Within PET-OMat-S (machine-learned potential), Cd2Zn2SeS3 (Fmm2) is found to have an E_f of -0.70 eV per atom.

Within DFT (PBEsol), TiZrN (Cmmm) is found to have an E_f of -1.40 eV per atom.

TiZrSi2O8 (P-4m2) was studied in LAK, where its E_f equals -3.19 eV per atom.

YScAl4N6 (Cm) was studied in DFT-LDA (remark: doubtful: it includes the strain energy of another functional's geometry), where its E_f equals -1.74 eV per atom.

AlSc3Ga4O12 (P1) was studied in WC (remark: doubtful: it includes the strain energy of another functional's geometry), where its E_f equals -2.77 eV per atom.

Pd5PtSi3 (Amm2) was studied in DFT (PBEsol), where its E_f equals -0.77 eV per atom.

Within DFT (PBE), In2GaAl2PAs4 (Cm) is found to have an E_f of -0.35 eV per atom.

Within DFT (PBEsol), Al4GaInAs4Sb2 (Cm) is found to have an E_f of -0.26 eV per atom.

Al3In2P2As3 (R3m) was studied in DFT-LDA, where its E_f equals -0.36 eV per atom.

Within DFT (PBEsol), Al3NPAs (Imm2) is found to have an E_f of -0.58 eV per atom.

A sheet of 1T-PtSe2 (P-3m1) (1 layer) was studied in r2SCAN meta-GGA (remark: doubtful: it includes the strain energy of another functional's geometry), where its E_f equals -0.43 eV per atom.

RhMo (P-6m2) was studied in DFT (PBEsol), where its E_f equals -0.12 eV per atom.

Within rev-vdW-DF2, an isolated sheet of GeSb2Se2Te2 (R3m) (1 layer) is found to have an E_f of -0.11 eV per atom.

Within WC, double perovskite WCa3O6 (remark: doubtful: it includes the strain energy of another functional's geometry) is found to have an E_f of -2.89 eV per atom. Experiment gives it a formation enthalpy of -2930 kJ/mol (298 K, thermochemical tables).

Within PET-OMat-S (machine-learned potential), Nb2W2S5Se3 (Pm) (remark: doubtful: it includes the strain energy of another functional's geometry) is found to have an E_f of -0.81 eV per atom.

Within DFT (PBEsol), Ga4P3As (Amm2) is found to have an E_f of -0.38 eV per atom.

Zn2Mg2SiGeO8 (Imm2) was studied in SevenNet-0 (machine-learned potential), where its E_f equals -2.16 eV per atom.

Within DFT (PBEsol), Zr2TiPdSi4 (Pm) is found to have an E_f of -0.70 eV per atom.

An isolated sheet of V2PAsS6 (Cm) (1 layer) was studied in PET-OMat-S (machine-learned potential) (remark: doubtful: it includes the strain energy of another functional's geometry), where its E_f equals -0.49 eV per atom.

Within PET-OMat-S (machine-learned potential), CuCo2 (P2/m) is found to have an E_f of 0.13 eV per atom.

Within r²SCAN+rVV10, VWS2Se2 (P3m1) (remark: doubtful: it includes the strain energy of another functional's geometry) is found to have an E_f of -0.87 eV per atom.

InKSe2 (I-42d) was studied in r2SCAN meta-GGA (remark: doubtful: it includes the strain energy of another functional's geometry), where its E_f equals -1.07 eV per atom.

Within DFT (PBEsol), In2NP (P3m1) (remark: doubtful: it includes the strain energy of another functional's geometry) is found to have an E_f of 0.07 eV per atom.

TiTa3 (Cmmm) was studied in PET-MAD-S 1.6 (machine-learned potential), where its E_f equals 0.03 eV per atom.

Within PET-OMat-S (machine-learned potential), Pd2NiTaTi2Ge3 (Amm2) is found to have an E_f of -0.56 eV per atom.

Within MACE-MPA-0+D3(BJ) (machine-learned potential), InAgI4 (P2/m) is found to have an E_f of -0.71 eV per atom.

Within r2SCAN meta-GGA, PtPdSi2 (Pmn21) is found to have an E_f of -0.61 eV per atom.

Within DFT-LDA, Mo3WTaP5 (P3m1) is found to have an E_f of -0.76 eV per atom.

Within DFT-LDA, a sheet of BiSbTe3 (R-3m) (1 layer) is found to have an E_f of -0.09 eV per atom.

Ti2SiGe (Cmmm) was studied in vdW-DF-C09 (remark: doubtful: it includes the strain energy of another functional's geometry), where its E_f equals -0.56 eV per atom.

Within DFT (PBEsol), CoPtNi (P4/nmm) is found to have an E_f of -0.04 eV per atom.

Within DFT (PBEsol), Ru2SrAs2 (I4/mmm) is found to have an E_f of -0.67 eV per atom.